PBEsol+DMFT gives MoPd₆Au₂ (C2/m, #12) a long-time d-shell moment in the paramagnet (maximum over sites) of 0.598 μB, a largest instantaneous d-shell magnetic moment of 1.938 μB and a m*/m_band of 1.239.

r2SCAN+rVV10 gives ordered TiS₁.₅Te₀.₅ (P3m1, #156) a mean atomic volume of 21.2 A^3/atom.

HSE06 predicts that CrCoPt₆ (P4mm, #99) ((001)-plane biaxial strain: +2%, cell clamped out of plane) has a mean density of states in a window of roughly ±0.4 eV centred on EF of 0.599 states/eV per atom and a maximum atom-resolved spin moment of 3.500 μB.

LDA predicts that Ba₂LaTaO₆ (C2/m, #12) has a calculated minimum direct band gap of 3.655 eV.

PBEsol gives Co₆Ge₅Al (Cmmm, #65) a mean atomic volume of 11.8 A^3/atom.

MACE-MPA-0 (machine-learned potential) predicts that TiNi₆P (P4/mmm, #123) has a modulus of rigidity (Hill average) of 76.72 GPa, a Hill-averaged Young's modulus of 202.1 GPa, a C11 of 267.1 GPa, a C12 of 141.3 GPa, a C13 of 150.5 GPa and a C33 of 243.0 GPa.

MACE-MPA-0 (machine-learned potential) predicts that LaLuP2 (P4/mmm) (P2/m order with 67% unlike pairs) has a mean atomic volume of 24.5 A^3/atom.

r2SCAN predicts that Au₂GaAl₂ (Cmc2₁, #36) has a formation enthalpy of -0.24 eV atom⁻¹.

r2SCAN predicts that Li₂MgBr₄ (Cmmm, #65) has an average electron effective mass of 0.33 m_0.

r2SCAN gives MoNi7 (P-6m2) (-1% biaxial strain in the (0001) plane) a length of lattice vector a of 4.951 Å, a lattice constant c of 4.095 Å, a ρ of 9.681 g/cc, an average nearest-neighbour interatomic distance of 2.456 Å, a distance from molybdenum to the closest atom in its first coordination shell of 2.475 Å and a maximum first-shell bond length around molybdenum of 2.510 Å.

HSE06 predicts that LaIrPd (Imma, #74) (biaxially strained by +4.5% in the (001) plane) has a mean density of states in a window of roughly ±0.2 eV centred on EF of 0.453 states/eV per atom, a strain-induced change in total energy of 25.80 meV atom⁻¹ and a mean biaxial stress (tension positive) of 4.439 GPa.

vdW-DF3-opt2 gives C32H26N2O4 (P-1) (remark: doubtful: the cell isn't fully relaxed) a mean atomic volume of 8.5 A^3/atom. In the lab, it shows a volume of 8.84 Å³/atom (150 K, diffraction).

PBEsol predicts that TaTiW₂Mo₂ (I4/mmm, #139) has a mean atomic volume of 15.7 A^3/atom.

r2SCAN gives MgCrRh₄Ga₂ (P4/mmm, #123) an incompressibility of 191 GPa.

mBEEF gives NaLiNb2Te4 (P-3m1) a directionally averaged hole effective mass (harmonic mean) of 0.886 m_0.

rVV10 predicts that KrF3 (P21/c) (at 0.5 GPa) has a minimum optical phonon frequency ω_min at the Γ point (imaginary modes negative) of 35.48 cm⁻¹.

rMS-RPBEl gives Ba2MgMnO6 (Fm-3m) (remark: doubtful: it includes the strain energy of another functional's geometry) a formation enthalpy of -2.04 eV atom⁻¹.

PET-OMat-S (machine-learned potential) gives V₃Se₄ (P1̄, #2) (+1.5% [001] uniaxial strain) a mean atomic volume of 18.2 A^3/atom. Measurements on unstrained V3Se4 (C2/m) find a volume of 18.24 Å³/atom (diffraction).

r2SCAN predicts that MgHf3N4 (I4/mmm) has a ρ of 11.44 g/cc, an average nearest-neighbour interatomic distance of 2.227 Å, a length of lattice vector a of 4.464 Å and an average of the 6 shortest interatomic distances from the Hf site of 2.239 Å.

r2SCAN gives CoPd5C2 (C2) a ρ of 10.21 g/cc, an average nearest-neighbour interatomic distance of 1.967 Å, a length of lattice vector a of 8.466 Å, a unit cell dimension b of 5.026 Å, a lattice constant c of 5.653 Å and a cell angle beta (conventional cell) of 123.8 °.

HLE16 gives AgCuAl₂Se₄ (I4̄2m, #121) a calculated VBM–CBM gap of 1.76 eV.

HSE06 gives LiICl2 (P63/mmc) (at 1 GPa) a calculated VBM–CBM gap of 1.92 eV.

HSE06 predicts that MgGeZnSe3 (P3m1) (at 1.5 GPa) has a calculated VBM–CBM gap of 0.47 eV.

MACE-MPA-0 (machine-learned potential) gives MnAu4Mg3 (I4/mmm) (remark: without LO-TO splitting) an ω_max(Γ) of 254 cm⁻¹.